First-principles data

## Ru5Pt3 (space group Pmm2)
DFT (PBE) results
longest Pt–neighbour distance in the first coordination sphere: 2.879 Å

## In2PSb (space group R3m), (0001) biaxial strain, ε = +2%
PET-OMat-S (machine-learned potential) results
cell volume per atom: 32 Å^3/atom

## InGaAl2Sb4 (indium gallium aluminum antimonide) (space group P1), ordered, space group P1, 54% unlike pairs
DFT (PBEsol) results
ΔEf: -0.1 eV per atom

## Li2ZnVO4 (lithium zinc vanadium oxide) (space group P-6m2)
PET-OMat-S (machine-learned potential) results
cell volume per atom: 11 Å^3/atom

## Al3P2As (space group P3m1)
GW (G₀W₀@PBE) results
computed VBM–CBM gap: 2.0 eV

## bcc Ba
r2SCAN meta-GGA results
cell volume per atom: 65 Å^3/atom
expt.: volume 63.44 Å³/atom (300 K, diffraction)

## ZnBaOS (space group Cmcm)
DFT (PBEsol) results
cell volume per atom: 19 Å^3/atom
expt.: volume 19.47 Å³/atom (240 K, diffraction)

## NaLiAl2O4 (space group Pc), +1% biaxial strain in the (100) plane
DFT (PBE) results
hole conductivity effective mass (directional harmonic mean): 2.843 m_0
ΔE vs. the undeformed cell: 0.513 meV per atom
direction-averaged in-plane stress σip (positive for tension): 0.823 GPa

## BaHgO2 (barium mercury oxide) (space group R-3m)
r2SCAN+rVV10 results
elastic stiffness constant C33: 147.0 GPa
elastic stiffness constant C44: 2.24 GPa
polycrystalline Poisson's ratio ν (Hill average): 0.423
polycrystalline longitudinal elastic wave velocity vl: 3.181 km/s
polycrystalline shear wave velocity: 1.160 km/s
Debye temperature from elastic wave velocities: 137.1 K

## SnSiO4 (space group Pc)
r2SCAN meta-GGA results
minimum first-shell coordination distance d_min of Sn: 1.920 Å
longest Sn–neighbour distance in the first coordination sphere: 2.187 Å

## Sn5Te4 (tin telluride) (space group I4/mmm)
DFT (PBE) results
density of states within about 0.2 eV of the Fermi energy: 0.412 states/eV per atom

## PdAuZn2Ge2 (space group R3m)
DFT (PBEsol) results
computed VBM–CBM gap: 0.0 eV

## Si2GeSn (space group P3m1), (10-10) biaxial strain, ε = +2.4%
PET-MAD-S 1.6 (machine-learned potential) results
cell volume per atom: 25 Å^3/atom

## Ti-Mo-Fe compound TiMo3Fe8 (space group P3m1), -1% [0001] uniaxial strain
DFT-LDA results
density of states within about 0.4 eV of the Fermi energy: 1.365 states/eV per atom
ΔE vs. the undeformed cell: 1.239 meV per atom
uniaxial tensile stress (negative in compression): -3.901 GPa

## Pd-Au-Cu-Sn compound Pd4AuCuSn2 (space group Amm2)
PET-OMat-S (machine-learned potential) results
wavenumber of the lowest-lying optical phonon at the Brillouin zone centre (negative if imaginary): 45.68 cm^-1

## tetragonal ZrO2
r2SCAN meta-GGA results
remark: doubtful: it includes the strain energy of another functional's geometry
energy relative to the Pca21 phase: 10.70 meV per atom

## Zn3SeTe2 (space group Imm2)
DFT-LDA results
me*: 0.06 m_0

## ReMgSrBaO6 (space group F-43m), +0.75% [001] uniaxial strain
DFT (PBE) results
density of states within about 0.2 eV of the Fermi energy: 0.392 states/eV per atom
spin polarization near the Fermi level: 78.38 %
maximum local spin moment: 0.727 μ_B
ΔE vs. the undeformed cell: 0.295 meV per atom
uniaxial tensile stress (negative in compression): 1.133 GPa

## In5GaAs6 (indium gallium arsenide) (space group Cm)
HSE06 hybrid DFT results
computed direct band gap: 0.406 eV

## Sc3InN4 (space group Pm-3m)
DFT (PBE) results
ΔEf: -1.4 eV per atom

## CdMgSn2O6 (cadmium magnesium tin oxide) (space group R3)
DFT (PBE) results
wavenumber of the lowest-lying optical phonon at the Brillouin zone centre (negative if imaginary): 109.6 cm^-1

## MoRuN2 (molybdenum ruthenium nitride) (space group Pnnm)
DFT (PBE) results
remark: doubtful: the cells may differ in a second way, such as a distortion that only some of them made, so their differences needn't come from the stated change
cell volume per atom: 10 Å^3/atom

## WMo2VSe8 (tungsten molybdenum vanadium selenide) (space group P-6m2)
DFT (PBEsol) results
magnetization M: 0.1 Bohr magnetons per atom

## Ag3In3Pb2 (space group Pmm2), at 4 GPa
DFT (PBE) results
density of states within about 0.2 eV of the Fermi energy: 0.363 states/eV per atom